Compound  Space group  System  Theory  Remark  Result  experiment
Cr2FeS4  Fd-3m  neutral Fe antisite on the Cr site, 28-atom supercell, referenced to the pure elements  PBEsol  -  formation energy 0.8 eV  -
STeW  R3m  two-dimensional (2D) nanosheet, 1-layer-thick film  PET-OMat-S+D3(BJ) (machine-learned potential)  -  energy of cleavage 0.6 J/m2  -
GaO4P  I-4  (100)-oriented surface, 4.9 Å thick film  SevenNet-0+D3(BJ) (machine-learned potential)  -  surface energy per unit area 0.9 J/m2  -
CoMo2S4  C2/m  (100)-oriented surface, 11.3 Å thick film  PBE  -  average nearest-neighbor distance ⟨d_NN⟩ 2.280 Å; geometric slab thickness excluding atomic radii 10.29 Å; separation of the closest pair of atoms 2.202 Å  -
GaLiSSe  P3m1  neutral Ga self-interstitial, 36-atom supercell, referenced to the pure elements  PBE  doubtful  formation energy 1.5 eV  -
La3S2Te  I4/mmm  -  PET-OMAD-S (machine-learned potential)  -  V/N 27 Å^3/atom  -
Ce2O2Te  I4/mmm  -  PBE  doubtful  N(E) within ~0.2 eV of E_F 2.994 states/eV per atom  -
Ni6Pt  C2/m  (100)-oriented surface, 10.0 Å thick film  PBEsol  -  N(E) within ~0.2 eV of E_F 1.682 states/eV per atom; spin polarization near the Fermi level -74.12 %; maximum local spin moment 0.744 μB  -
CoFe2Pd  P4/mmm  (110)-oriented surface, 3.9 Å thick film  PBE  -  magnetization M 2.0 μ_B/atom  -
S2W  -  neutral W-site vacancy in a sheet, +1.2% in-plane biaxial strain, 36-atom supercell  PBE  -  E_vac − E_VBM 5.6 eV  -
FeCoNi  I4mm  (100) surface, 5.0 Å film  EAM (force field)  -  surface energy per unit area 2.0 J/m2  -
Ba3GaN3  P63/m  (0001)-oriented surface, 5.7 Å thick film  PBEsol  -  E_vac − E_VBM 2.7 eV  -
Ge5SSeTe3  Cm  -  PBE  -  V/N 26 Å^3/atom  -
Cr2O6V  P42/mnm  (001)-oriented surface, 17.1 Å thick film  rSCAN  -  workfunction 4.8 eV  -
MoN  P63/mmc  W substituting for Mo (site 1 of 2), 1 in 16  LDA  -  N(E) within ~0.4 eV of E_F 0.416 states/eV per atom  -
CdCo2Sb2P6O24  R-3  -  PBE+U  -  m_h* (harmonic average over directions) 4.184 mₑ; maximum local spin moment 3.118 μB  -
Co2GeSi  P21  (001) surface, 4.5 Å film  PBEsol  -  workfunction 4.7 eV  -
Bi2Sb4Te9  C2/m  sheet, 2 layers  PBE+D3(BJ)  -  energy of cleavage 0.5 J/m2  -
Pb3Si2C  I-4m2  neutral Si vacancy, 30-atom cell  LDA  -  N(E) within ~0.4 eV of E_F 0.274 states/eV per atom  -
cotunnite-type BaH2  -  (100)-oriented surface, 16.6 Å thick film  SCAN  -  E_vac − E_VBM 5.0 eV  -
As2Li2Mg3Se  P4/mmm  Bi-on-Se substitution, 1/4 substitution  PBE+D3(BJ)  doubtful  N(E) within ~0.4 eV of E_F 0.296 states/eV per atom  -
GeN8Si4Zr  I-4  -  LAK  -  effective mass of electrons 0.47 mₑ  -
Fe5Ni4Pt  Pmmm  Co-on-Ni substitution (next to 8 Fe, 3 Ni and 1 Pt), 12.5% Co substitution  PBE  -  N(E) within ~0.4 eV of E_F 0.816 states/eV per atom; spin polarization near the Fermi level -44.93 %; total magnetization of the cell 33.62 μB; maximum local spin moment 2.760 μB  -
HgMgS2  R3m  As-on-S substitution (next to 1 Hg and 3 Mg), 1/14 substitution  LDA  doubtful  total magnetization of the cell 0.499 μB; maximum local spin moment 0.233 μB  -
alpha-GeSe  Pnma  two-dimensional (2D) nanosheet, N = 2 layers  PBE0@PBE  -  theoretical E_g (direct) 2.179 eV  GeSe (Pnma): smallest direct gap 1.52 eV (nanostructure, 4 layers, diffuse reflectance)
Ge3Si  Imm2  (010)-oriented surface, 19.6 Å thick hydrogen-passivated film  r²SCAN  -  E_vac − E_VBM 4.3 eV  -
GeMoSi  I4mm  -  rSCAN  -  N(E) within ~0.2 eV of E_F 0.088 states/eV per atom  -
AlN2Ti6Tl  Fm-3m  neutral Al-site vacancy, 40-atom supercell, referenced to the pure elements  PBE  -  formation energy 2.6 eV  -
GeN2Zn  P3m1  -  PBEsol  -  unit-cell edge length a 3.172 Å; unit-cell edge length c 5.289 Å; ρ 5.984 g/cm^3; average nearest-neighbor distance ⟨d_NN⟩ 1.873 Å; separation of the closest pair of atoms 1.780 Å  -
C7NbTa6  Immm  -  r²SCAN  -  unit-cell edge length a 3.154 Å; lattice parameter b 4.469 Å; unit-cell edge length c 22.10 Å  -
C2SiTi  P63mc  Nb-on-Ti substitution, 1/8 substitution  PBE  doubtful: it includes the strain energy of another functional's geometry  substitution energy E_sub 0.8 eV  -
ferroelectric LiTaO3  R3c  (11-20) surface, 10.3 Å film  PBE0@PBE  -  conduction band minimum below the vacuum level 2.3 eV  -